Calculated properties

- Cu3Sn [No. 194], [1-100] axis strained uniaxially by -1.5%: r²SCAN lowest optical phonon at the zone centre (negative if imaginary) 86.54 cm⁻¹
- Bi2Se2Te [No. 119]: RPBE calculated smallest direct gap 0.442 eV [experiment: Bi2Se2Te (alloy, R-3m): band gap = 0.25 eV (ARPES at 10-80 K)]
- Ga4C [No. 166], (0001) biaxial strain, ε = -0.5%: r²SCAN strain normal to the (0001) plane 0.244 %
- ordered Sc0.5Al0.5N [No. 123], +2.4% biaxial strain parallel to (100), zero out-of-plane strain: PBE calculated band gap 0.7 eV